{"compound": "K2ZrClI3Br2", "space_group": "Cm", "method": "PBEsol", "ΔH_f [eV per atom]": -1.61}
{"compound": "MgCdPb2As4", "space_group": "I-4", "method": "LDA", "remark": "doubtful: it includes the strain energy of another functional's geometry", "ΔH_f [eV per atom]": -0.01}
{"compound": "Ba2Cu3Ga", "space_group": "Pmm2", "method": "HSE06", "ΔH_f [eV per atom]": -0.11}
{"compound": "CsRbK2CuAs2", "space_group": "R3m", "method": "SCAN+rVV10", "remark": "doubtful: it includes the strain energy of another functional's geometry", "ΔH_f [eV per atom]": -0.39}
{"compound": "Zr2N2O", "space_group": "I4/mmm", "method": "HSE06", "ΔH_f [eV per atom]": -2.27}
{"compound": "AgTlTe", "space_group": "Pnma", "method": "PBEsol", "ΔH_f [eV per atom]": -0.17, "experiment": "formation enthalpy = -62.8 kJ/mol, or -0.217 eV/atom (298 K, EMF)"}
{"compound": "In7Al", "space_group": "Fm-3m", "method": "PET-MAD-S 1.6 (machine-learned potential)", "ΔH_f [eV per atom]": 0.08}
{"compound": "ScAuS2", "space_group": "P3m1", "method": "r2SCAN+D3(BJ)-ATM", "ΔH_f [eV per atom]": -1.31}
{"compound": "Pb2AlNbO6", "space_group": "Fm-3m", "method": "SevenNet-l3i5 (machine-learned potential)", "ΔH_f [eV per atom]": -2.09}
{"compound": "MgYAu2Ga2", "space_group": "P-3m1", "method": "HSE06", "ΔH_f [eV per atom]": -0.68}
{"compound": "CdSiN2", "space_group": "R-3m", "method": "r²SCAN", "ΔH_f [eV per atom]": 0.35}
{"compound": "LaAuCuGa", "space_group": "R3m", "method": "PBEsol", "ΔH_f [eV per atom]": -0.48}
{"compound": "Al4ZrSiO10", "space_group": "Amm2", "method": "r²SCAN", "ΔH_f [eV per atom]": -3.21}
{"compound": "KScSe2", "space_group": "R-3m", "method": "LAK", "ΔH_f [eV per atom]": -1.82}
{"compound": "Na3Au2I", "space_group": "P4/mmm", "method": "r²SCAN", "ΔH_f [eV per atom]": -0.60}
{"compound": "ScAlB2N4", "space_group": "Pm", "method": "PET-MAD-S 1.6 (machine-learned potential)", "ΔH_f [eV per atom]": -1.16}
{"compound": "SrRuGa", "space_group": "P4/nmm", "method": "PBEsol", "ΔH_f [eV per atom]": -0.25}
{"compound": "In2GaAlP4", "space_group": "Pm", "method": "r²SCAN", "ΔH_f [eV per atom]": -0.47}
{"compound": "CdBe5S5Se", "space_group": "P3m1", "method": "PET-OMAD-S (machine-learned potential)", "ΔH_f [eV per atom]": -0.91}
{"compound": "MgCo3Mn6O16", "space_group": "P3m1", "method": "HSE06", "remark": "not the ground state", "ΔH_f [eV per atom]": -1.75}
{"compound": "PtCu2", "space_group": "C2/m", "method": "r²SCAN", "ΔH_f [eV per atom]": -0.15}
{"compound": "LuTl2InCl6", "space_group": "R3", "method": "PET-OMat-S (machine-learned potential)", "ΔH_f [eV per atom]": -1.69}
{"compound": "ZrPdIn5", "space_group": "P4/mmm", "method": "r2SCAN+SOC", "ΔH_f [eV per atom]": -0.35}
{"compound": "MgAl2Se4", "space_group": "I422", "method": "PBEsol", "ΔH_f [eV per atom]": -0.82}